First-principles data

PBE0@PBE gives a sheet of InGaSSe [No. 160] (thickness 1 layer) an ionization energy of 6.7 eV. PET-OMat-S (machine-learned potential) predicts that Co2PBr [No. 187] has an elastic constant C44 of 7.79 GPa. PET-OMat-S (machine-learned potential) gives Sb on the Nb site (Sb(Nb)) in Hf2Ti2NbN5 [No. 160] (on 1 of 4 sublattice sites) a substitution energy of 5.3 eV. r2SCAN+SOC gives Si3C2Ge [P21] a density of states within about 0.4 eV of the Fermi level of 0.096 states/eV per atom. PBE+rVV10L gives B1 NaCl a calculated smallest direct gap of 4.921 eV. When it is measured, the band gap is 8.5 eV. DFT-LDA predicts that In2PSb(11-20) surface [No. 156] (d_slab = 8.7 Å) has a calculated smallest direct gap of 1.070 eV. DFT-LDA gives SnHfGeSiO8 [No. 6] a mean electron effective mass of 0.33 m_e. DFT (PBEsol) gives Nb substituting for Ta in TaAl3 [Cmmm] (1 in 9) a density of states within about 0.4 eV of the Fermi level of 0.488 states/eV per atom.